compound  space group  system  measured  functional  remark  result
KScTi₂O₆  Amm2  -  -  r²SCAN  -  ΔE_f -3.20 eV atom⁻¹
21R-SiC  R3m  +1.5% biaxial strain in the (11-20) plane, other dimensions held  unstrained SiC (phase not stated): hole mass 1 m_e (mean value)  PBE+D3  -  orientationally averaged effective hole mass (harmonic average) 0.674 m_e; strain energy 8.293 meV atom⁻¹; average in-plane stress (σ_xx + σ_yy)/2 (tensile > 0) 8.084 GPa
platinum monosilicide  P6₃/mmc  under an applied pressure of 12 GPa  PtSi (Pnma) at ambient pressure: volume 14.79 Å³/atom (diffraction)  PET-MAD-S 1.6 (machine-learned potential)  -  V/N 14.9 Å3/atom
MoRu  P-6m2  +1% uniaxial strain along [11-20]  -  PBEsol  -  density of electronic states g(E) within roughly 0.2 eV on either side of the Fermi level 0.914 states/eV per atom; mean Fermi velocity ⟨v_F⟩ 4.995 10⁵ m/s; strain energy 1.285 meV atom⁻¹; uniaxial stress (tension positive) 2.820 GPa
MgZnO₂  P3m1  -  MgZnO2 (alloy, P63mc): band gap 4.5 eV (film)  GW (G0W0@PBEsol)  -  computed band gap 3.59 eV
GeSi₂  Cm  -2% [100] uniaxial strain  -  PBEsol  -  longest Ge–X distance (X = first-shell neighbor) 2.444 Å; average lateral strain 0.477 %
KNiSiO₄  P6₃  -  -  PBE+U  -  largest on-site spin moment 2.140 Bohr magnetons
Tl₂As₂TiS₆  P3̄  -  -  optB88-vdW  -  orientationally averaged effective hole mass (harmonic average) 0.533 m_e
niobium monophosphide  I4₁md  (110) plane strained biaxially by +1.5%  -  PBEsol  -  ε_⊥ (normal to the (110) plane) -0.610 %
Co₆Pd  P3̄m1  -  -  PBE  -  net spin moment 1.43 μ_B/atom
GaAlAsP  Pm  -  -  PBEsol  -  V/N 21.5 Å3/atom
BaSnS₂  P2₁/c  ε = +2% along [010], all other strain components zero  unstrained BaSnS2 (monoclinic, P21/c): band gap 2.4 eV  HSE06@PBE  -  computed band gap 2.20 eV
L12 Pt₃Cd  -  -  -  MACE-MPA-0 (machine-learned potential)  -  shear modulus (VRH average) 58.03 GPa; modulus of elasticity (Hill average) 156.4 GPa; elastic constant C11 220.6 GPa; elastic constant C12 145.7 GPa; elastic constant C44 77.83 GPa; ν_H 0.347
HfZrN₂  P4mm  -  -  PET-MAD-S 1.6 (machine-learned potential)  -  elastic constant C44 98.60 GPa; ν_H 0.245; polycrystalline longitudinal sound velocity 6.171 km/s; transverse sound velocity v_t of the polycrystalline aggregate 3.584 km/s; Debye temperature from elastic wave velocities 518.6 K
zinc-blende GaAs  F-43m  -  band gap 1.4 eV (300 K)  r²SCAN0  -  computed minimum direct energy gap 1.905 eV
Zr₃MnNi₂Ge₆  Immm  -  -  PBE  -  largest on-site spin moment 1.630 Bohr magnetons
WMoO₆  Cmmm  -  -  HSE06  -  computed minimum direct energy gap 1.196 eV
Ga₃As₂Sb  P3m1  in the In₃As₂Sb lattice  -  PW91  -  computed band gap 0.00 eV
Cu₂GaAlO₄  C2/m  -  -  PBE  -  computed minimum direct energy gap 1.395 eV
CuScSi₂O₆  C2/c  -  -  PBEsol  -  orientationally averaged effective hole mass (harmonic average) 2.829 m_e
calcium difluoride  Fm3̄m  ε_biax = +2.4% in the (001) plane, all other strains zero  unstrained CaF2 (Fm-3m): band gap 12.1 eV (bulk)  rev-vdW-DF2  -  computed band gap 6.66 eV
Ba₂LaNbO₆  C2/m  -  -  PBE  -  computed band gap 3.03 eV
2H-SnS2  P-3m1  -  bulk modulus 29 GPa (berndtite, single crystal, linear P-V fit to 5 GPa, static compression)  PET-OMat-S+D3(BJ) (machine-learned potential)  -  K_0 38 GPa
TiHf₂NbO₈  P2  ε = +1.5% along [010], all other strain components zero  -  PBEsol  -  average nearest-neighbour interatomic distance 2.008 Å; shortest O–neighbor distance in the first coordination shell 1.975 Å; longest O–X distance (X = first-shell neighbor) 2.101 Å
Si₆GeSn₅  P3m1  ε_biax = -3% in the (0001) plane, all other strains zero  -  GFN1-xTB (tight binding)  -  strain energy 22.34 meV atom⁻¹; average in-plane stress (σ_xx + σ_yy)/2 (tensile > 0) -4.928 GPa
magnesium telluride  F4̄3m  -  band gap 3.5 eV (quoted in the Experimental column of Table 1)  PBE  -  computed minimum direct energy gap 2.347 eV
ScAl₃O₆  Cm  (100) plane strained biaxially by +1.2%  -  r²SCAN  -  V/N 10.4 Å3/atom
rhombohedral elemental antimony  R3̄m  -  -  SevenNet-0 (machine-learned potential)  -  lowest Γ-point phonon frequency excluding acoustic modes (imaginary reported as negative) 97.21 1/cm
TiS2  P-3m1  -  -  GFN1-xTB (tight binding)  doubtful: it relaxed to a cell whose proportions differ from the given one's by over 8%  density of electronic states g(E) within roughly 0.2 eV on either side of the Fermi level 0.361 states/eV per atom; mean Fermi velocity ⟨v_F⟩ 1.008 10⁵ m/s
GeSnSe₂Te  R3m  -  -  LDA  doubtful: it includes the strain energy of another functional's geometry  ΔE_f -0.21 eV atom⁻¹
CGSe  P6₃/mmc  -  CuGaSe2 (chalcopyrite, I-42d): band gap 1.7 eV  PBE  doubtful: the gap is so narrow that the bands may be crossed or inverted  computed band gap 0.06 eV
ScTaO4  P2/c  on the lattice of DyTaO4  -  PBEsol  -  K_0 110 GPa